DFT results

* Al₅Co₂MnPtAu (space group Pm, monoclinic): PBE theoretical band gap 0.0 eV
* Zr3CN (space group R-3): PBE density of states N(E) averaged over approximately EF ± 0.2 eV 0.728 states/eV per atom
* YSbSe₄ (space group Cmc2₁, orthorhombic), P = 1.5 GPa: r2SCAN cell volume per atom 27 Å^3/atom
* LiBiCl₆ (space group R-3, rhombohedral), uniaxially strained by -1% along [0001]: PBEsol energy relative to the unstrained structure 0.267 meV per atom, uniaxial stress (tension positive) -0.273 GPa
* TiTaCo₂Al₈ (space group Imm2, orthorhombic), under biaxial strain of +2% in the (001) plane: PBEsol largest Ti–ligand distance in the first coordination shell 3.055 angstrom, out-of-plane strain normal to (001) -1.607 %
* Ga₆TeSe₂S₃ (space group Cm, monoclinic): PBE+D3(BJ) theoretical band gap 1.0 eV
* GeSi₅N₈ (space group I-4, tetragonal): PET-OMat-S+D3(BJ) (machine-learned potential) cell volume per atom 10 Å^3/atom
* Zr3VO8 (space group Pm-3m), at 8 GPa: LDA magnetic moment 0.1 Bohr magnetons per atom
* In2GaTl2Sb5 (space group Imm2): PBE (remark: doubtful) density of states N(E) averaged over approximately EF ± 0.2 eV 0.058 states/eV per atom
* Ru₅Rh (space group Pmm2, orthorhombic), under biaxial strain of +2% in the (001) plane: PBEsol density of states N(E) averaged over approximately EF ± 0.4 eV 0.977 states/eV per atom
* HfZrNi₂Al₂ (space group Amm2, orthorhombic), under biaxial strain of -2% in the (001) plane: PET-OMat-S (machine-learned potential) cell volume per atom 15 Å^3/atom
* CdTe (space group P63/mmc): PET-OMat-S (machine-learned potential) cell volume per atom 29 Å^3/atom; vs measured: CdTe (F-43m): volume = 34.01 Å³/atom (diffraction)
* TaW3Se8 (space group Imm2): r2SCAN+rVV10 (remark: doubtful) density of states N(E) averaged over approximately EF ± 0.4 eV 0.230 states/eV per atom
* PbSi₂CGe₂ (space group P3m1, trigonal): LAK (remark: doubtful: it includes the strain energy of another functional's geometry) formation energy per atom 0.5 eV/atom
* NbWTe₄ (space group P-6m2, hexagonal), uniaxially strained by -1% along [1-100]: LDA theoretical band gap 0.0 eV
* BaAgBi (space group P6₃/mmc, hexagonal), P = 1.5 GPa: r2SCAN (remark: without LO-TO splitting) top zone-centre optical mode 130 cm⁻¹
* WC-type VN: vdW-DF-cx lowest q = 0 optical phonon frequency ν_opt (minus sign if imaginary) 578.4 cm⁻¹
* AgNO₂ (space group Imm2, orthorhombic), uniaxially strained by -1.2% along [100]: r2SCAN+D3(BJ) lowest q = 0 optical phonon frequency ν_opt (minus sign if imaginary) 36.27 cm⁻¹
* FeNi₂Te₄ (space group Fd-3m, cubic): MACE-MPA-0 (machine-learned potential) incompressibility 55 GPa
* Ga₄PSb₃ (space group P-43m, cubic): PBEsol cell volume per atom 26 Å^3/atom
* TaSi (space group Fm-3m, cubic): r2SCAN density of states N(E) averaged over approximately EF ± 0.2 eV 0.534 states/eV per atom, average band velocity magnitude at EF 6.978 10⁵ m/s
* HfSSe (space group R3m, rhombohedral), uniaxially strained by -2.4% along [1-100]: PBE+D3(BJ) cell volume per atom 23 Å^3/atom
* AgScO2 (space group P63/mmc): PBEsol crystallographic density Dx 5.651 g/cc, mean nearest-neighbour (NN) spacing 2.064 angstrom, a-axis length 3.196 angstrom, c-axis lattice parameter 12.28 angstrom, mean Sc-site bond distance (CN = 6) 2.108 angstrom
* WMoN₂ (space group P3m1, trigonal): PBE density of states N(E) averaged over approximately EF ± 0.2 eV 0.336 states/eV per atom